DFT results

With PET-OMat-S (machine-learned potential), we obtain for TiTaSi2 [Immm, No. 71] an incompressibility of 158 GPa.
Calculations on the (11-20) surface of InAuNiSn [P3m1] (8.4 Å film) with vdW-DF2 yield an E_vac − E_F of 4.38 eV.
In the lab, GaSb (F-43m) shows a bulk modulus of 56 GPa (polycrystal, 298 K). Calculations on gallium(III) antimonide with DFT (PBEsol) yield an incompressibility of 49 GPa.
Calculations on KRb3Ni2O4 [Amm2, No. 38] with SevenNet-0+D3(BJ) (machine-learned potential) yield a Voigt–Reuss–Hill shear modulus of 12.20 GPa, an E_VRH of 31.88 GPa, a maximum phonon frequency at Γ (simulation cell) of 825.4 cm^-1, an energy of mixing ΔE_mix (reference states: Rb2NiO2 and K2NiO2, both in space group I4/mmm) of 4.741 meV per atom, a Poisson's ratio (Voigt–Reuss–Hill average) of 0.307 and a longitudinal wave velocity of the polycrystalline aggregate of 3.472 km s⁻¹.
Experimentally, CsPbBr1.5Cl1.5 (alloy, Pnma) has a band gap of 2.72 eV. Calculations on Cs2Pb2Br3Cl3 [Fmmm, No. 69] with HSE06@PBE yield a theoretical energy band gap of 2.10 eV.
With SevenNet-l3i5 (machine-learned potential), we obtain for a substitutional selenium impurity at the sulfur site (Se_S) in pyrite-type CdS2 [Pa-3, No. 205] (1/16 substitution) an energy of substitution of 0.03 eV.
Calculations on a (11-20) slab of CdZnSSe [P3m1, No. 156] (8.0 Å thick film) with DFT-LDA (remark: doubtful: it includes the strain energy of another functional's geometry) yield a specific surface energy of 0.43 J/m2.
With DFT-LDA, we obtain for a neutral palladium-site vacancy (V_Pd) in PdAu [R-3m, No. 166] (32 atoms/cell) (remark: doubtful) an electronic density of states near the Fermi level (within about 0.4 eV) of 0.660 states/eV per atom.
With DFT (PBE), we obtain for ε-tantalum(III) nitride [P-62m, No. 189] an electronic density of states near the Fermi level (within about 0.2 eV) of 0.094 states/eV per atom.
Calculations on Sn2SiGe5 [Ima2] with GFN1-xTB (tight binding) yield an energy of mixing ΔE_mix (reference states: Sn3Ge5 and Si3Ge5, both in space group Amm2) of 8.730 meV per atom.
With DFT (PBEsol), we obtain for a (010) slab of GaPN2O [Cm, No. 8] (17.6 Å thick film) an ionization potential of 7.21 eV.
With DFT (r2SCAN), we obtain for the (10-10) surface of hcp Y [P63/mmc] (12.5 Å film) an electronic density of states near the Fermi level (within about 0.2 eV) of 1.742 states/eV per atom.
Calculations on a sheet of beta-PbO [Pbcm] (3 layers) with DFT (r2SCAN) yield an ionization potential of 4.90 eV.
Calculations on a substitutional arsenic impurity at the sulfur site (As_S) in a sheet of InGaSSe (1/9 substitution) with DFT (PBE) (remark: doubtful) yield a M_tot per cell of 1 μ_B.
Calculations on RuNiSi4 [P4/mmm, No. 123] with DFT (PBE) yield an electronic density of states near the Fermi level (within about 0.2 eV) of 0.355 states/eV per atom.
Calculations on a (100) slab of LaSi2NbO8 [I-4m2, No. 119] (10.3 Å thick film) with optB88-vdW yield a conduction band minimum below the vacuum level of 4.63 eV.
Calculations on SnSi3 [Cm] with DFT (PBEsol) yield an electronic density of states near the Fermi level (within about 0.4 eV) of 0.068 states/eV per atom.
Calculations on magnesium silicon nitride [R-3m, No. 166] with PET-MAD-S 1.6 (machine-learned potential) yield a volume of 8.4 Å3/atom.
Calculations on the (001) surface of FeF2 [P42/mnm] (4.2 Å film) with DFT (PBEsol) (remark: not the ground state) yield a mean nearest-neighbor separation of 1.919 Å, a geometric slab thickness excluding atomic radii of 2.711 Å and a smallest interatomic separation of 1.915 Å.
Experimentally, LaMnSi2 (Cmcm) has a volume of 18.86 Å³/atom (293 K, diffraction). Calculations on LaMnSi2 [Cmcm, No. 63] with DFT (PBE) yield a volume of 18.6 Å3/atom.
Calculations on a substitutional zirconium impurity at the indium site (Zr_In) in InHF2 [P4/mmm, No. 123] (1/8 substitution) with DFT (PBE) (remark: doubtful) yield an energy of substitution of -4.19 eV.
Calculations on Br substituting for S (site 3 of 3) in Sn4S3Se5 [P1] (1 in 6) with DFT-LDA yield a theoretical max. energy gap near E_F of 0.313 eV and a theoretical gap between the highest occupied and lowest unoccupied levels of 0.000 eV.
With DFT (PBEsol), we obtain for a film with its surfaces parallel to the (11-20) planes of AgAl3 (approx. thickness 10 Å, Hg instead of the outermost Ag) a mean nearest-neighbor separation of 2.737 Å, a geometric thickness (center to center of the outermost atoms) of 9.107 Å and a nearest-neighbour separation between a substitutional atom and the host film of 2.753 Å.
Calculations on VRuNb2O8 [Immm, No. 71] with PBEsol+U (remark: doubtful) yield a magnetization M of 0.05 Bohr magnetons per atom.